First-principles data

We ran HSE06 on 2H-ScCuO<sub>2</sub> (space group P6<sub>3</sub>/mmc) (shear strain of +2.4% between the [1-100] and [11-20] directions) and found that its computed smallest direct gap is 3.795 eV, its energy relative to the unstrained cell is 1.801 meV/atom and its shear stress is 1.870 GPa. Measurements on unstrained ScCuO2 (3-layer polytype, R-3m) find an optical gap of 3.88 eV (powder, UV-vis absorption spectra).
We ran r2SCAN+D4 on monoclinic Hg<sub>3</sub>Bi<sub>2</sub>S<sub>2</sub>Cl<sub>8</sub> (space group C2/m) and found that its computed smallest direct gap is 3.459 eV. When it is measured, the optical gap is 3.26 eV (at an unstated temperature, by optical measurement).
When cubic calcium scandium oxide (space group Fd-3m) is calculated with HSE06, the computed smallest direct gap is 5.810 eV, the shear modulus (Hill average) is 55.58 GPa, the Young's modulus (Hill average) is 147.9 GPa, the elastic constant C11 is 188.1 GPa, the elastic constant C12 is 124.3 GPa and the elastic constant C44 is 80.62 GPa.
We ran PBEsol on monoclinic Sr<sub>4</sub>Ca<sub>2</sub>SnGeSe<sub>8</sub> (space group C2/m) and found that its computed smallest direct gap is 1.654 eV.
When triclinic C<sub>8</sub>H<sub>7</sub>BrO<sub>2</sub> (space group P-1) (biaxially strained by -2% in the (001) plane) is calculated with HSE06+D3(BJ), the computed smallest direct gap is 3.300 eV.
When triclinic GaBrI<sub>2</sub> (space group P-1) (at p = 4 GPa) is calculated with PBE0, the computed smallest direct gap is 3.390 eV.
We ran LDA on monoclinic ruthenium tetraoxide (space group C2/c) ((001) biaxial strain, ε<sub>∥</sub> = +2%, ε<sub>⊥</sub> = 0) and found that its computed smallest direct gap is 2.194 eV.
We ran HSEsol on monoclinic CaGa<sub>2</sub>SiO<sub>6</sub> (space group Cc) and found that its computed smallest direct gap is 5.171 eV.
When monoclinic SnSiSSe<sub>3</sub> (space group P2<sub>1</sub>/m) is calculated with HSE06+D3, the computed smallest direct gap is 1.498 eV.
We ran HSE06 on tetragonal Ba<sub>2</sub>Y<sub>2</sub>O<sub>5</sub> (space group P4/mmm) and found that its computed smallest direct gap is 3.562 eV.
We ran r2SCAN+rVV10 on tetragonal VNbO<sub>5</sub> (space group P4/nmm) (under uniaxial strain of -0.75% in the [100] direction) and found that its computed smallest direct gap is 1.613 eV.
When Ba3Y2MoO9 (space group P-3m1) is calculated with HSE06, the computed smallest direct gap is 3.374 eV.